Simulation summary

| crystal | symmetry | system | expt. | method | remark | result |
|---|---|---|---|---|---|---|
| tetragonal Pt₂AgCd | I4/mmm, #139 | - | - | r²SCAN | - | volumetric mass density 15.32 g/cm^3; energy relative to competing phases 27 meV atom⁻¹; cohesive energy 4.03 eV per atom; density of states at the Fermi energy 0.33 per eV per atom |
| Tl4O3 | P21/m | carriers: both | - | HSE06 with spin-orbit coupling where it matters | - | me* 0.30 m_e |
| cubic Al₄SnTe₄ | Pa3̄, #205 | (2 0 1) surface plane | - | r²SCAN | - | γ_surf 0.5 J/m2 |
| orthorhombic SnGeTe₂ | Pmc2₁, #26 | - | - | r²SCAN+rVV10 | - | computed band gap 0.3 eV |
| monoclinic hexaindium heptasulfide (In₆S₇) | P2₁/m, #11 | - | band gap 0.93 eV (optical band-edge spectroscopy) | HSE06 | - | computed direct gap Eg^dir 0.81 eV |
| orthorhombic K₄NaCo₁₂Te₁₂ | Cmmm, #65 | - | - | r²SCAN | - | cell volume per atom 26 A^3/atom |
| triclinic Be₂Si₅H₁₀ | P1̄, #2 | - | - | r²SCAN | - | volumetric mass density 0.94 g/cm^3; energy relative to competing phases 38 meV atom⁻¹; cohesive energy 3.19 eV per atom |
| monoclinic Pt₅Hf₄GeS₂₀ | C2/m, #12 | - | - | r²SCAN+rVV10 | - | magnetization M 0.0 μ_B/atom |
| orthorhombic KMgBr₃ | Pnma, #62 | - | - | HSE06 | - | computed band gap 4.8 eV |
| monoclinic YScO₂(O₂) | Cm, #8 | - | - | the Bethe-Salpeter equation for an X-ray absorption spectrum (on r²SCAN's bands) | at one of O's 4 sites | BSE absorption cross-section at the first O K-edge peak 1.64 Mb |
| cubic LaAl₃Sn₂O₈ | Pn3̄m, #224 | (2 1 0) surface plane | - | r²SCAN | perhaps lowered by a distortion | γ_surf 1.2 J/m2 |
| tetragonal HgBe₄Te₅ | I4̄, #82 | - | - | HSEsol | - | cell volume per atom 24 A^3/atom |
| trigonal Sn₄SbTe₇ | P3̄m1, #164 | - | - | vdW-DF-cx | - | volumetric mass density 6.59 g/cm^3; energy relative to competing phases 21 meV atom⁻¹; density of states at the Fermi energy 0.46 per eV per atom |
| rhombohedral Ba₂PbTaO₆ | R3̄, #148 | start: r²SCAN | - | G0W0 from r²SCAN | - | G0W0 quasiparticle weight at the Fermi level (r2SCAN starting point) 0.59; G0W0 band narrowing at the Fermi level (r2SCAN starting point) -6 %; occupied band width W_occ (G0W0 starting from r²SCAN) 1.03 eV |
| cubic NbMo₂Al | Fm3̄m, #225 | - | - | r²SCAN | - | cell volume per atom 16 A^3/atom |
| tetragonal BaNd₂BeO₅ | I4/mcm, #140 | temperature: 300 | - | Boltzmann equation in r²SCAN | - | r2SCAN BTE lattice thermal conductivity at 300 K, averaged over x, y and z 5.45 W/mK; lowest directional κL at 300 K (r2SCAN) 5.20 W/mK; highest-to-lowest directional ratio of lattice thermal conductivity κl at 300 K obtained by solving the BTE with r2SCAN force constants 1.16; average relative linewidth ⟨Γ/ω⟩ at 300 K from the r2SCAN phonon Boltzmann equation 1.98 %; coherence fraction κC/(κP + κC) at 300 K from r2SCAN BTE calculations 7.82 % |